HISS predicts that Rh3NiGa2 (space group Cmmm) has a computed energy gap of 0.00 eV.
r²SCAN predicts that AgAuCuSbS4 (space group P222) has an average electron effective mass of 0.91 m0.
r²SCAN gives FeNiO3 (space group R-3) a calculated density of 5.715 g/cm³, an avg. NN distance rNN of 1.892 Å, an a-axis lattice constant of 4.930 Å, a lattice parameter c of 13.46 Å and a ⟨dNN⟩ (Fe site, 6-fold coordination) of 1.951 Å.
r2SCAN+D3(BJ) predicts that ordered Hf0.5Ti0.5S2 (space group P-3m1) (+2.4% isotropic strain within the (0001) plane) has a computed minimum direct band gap of 0.554 eV.
WC gives Mn2CoSn (space group F-43m) (+2% isotropic strain within the (111) plane) (remark: doubtful: the run may have ended in a false, metastable or unconverged electronic or spin state) a spin polarization ratio near the Fermi energy of -56.86 % and a maximum atom-resolved spin moment of 3.291 μB.
r²SCAN predicts that ordered Sn0.25Ge0.375Si0.375 (space group R3m) has a ΔHf of 0.11 eV atom⁻¹.
HSE06 gives MgGeZn3O5 (space group Imm2) a computed minimum direct band gap of 1.855 eV.
LDA predicts that Na2SrPbI6 (space group R3) (remark: doubtful) has an average electron effective mass of 1.26 m0.
vdW-DF3-opt2 gives AuSn (space group I4/mmm) an average volume per atom of 23.4 Å³/atom. Experimentally, AuSn (P63/mmc) has a volume of 22.35 Å³/atom (diffraction).
HSE06 gives SrCaSnO4 (space group Pmc2_1) a polycrystalline shear wave velocity of 3.418 km s⁻¹ and a θD^el of 472.0 K.
r²SCAN gives TiSnO4 (space group I-4m2) (+3% biaxial strain in the (001) plane) an E_strain of 17.46 meV atom⁻¹ and a mean in-plane stress σ∥ (positive = tensile) of 7.407 GPa.
BEEF-vdW gives NbVW (space group P-3m1) a DOS near EF (about ±0.2 eV) of 1.171 states/eV per atom.